## orthorhombic CuRb2Cl2Br2 (space group Cmce, no. 64)
GGA-PBEsol results
volume per atom: 29.4 Å^3/atom
experiment: volume = 30.52 Å³/atom (diffraction)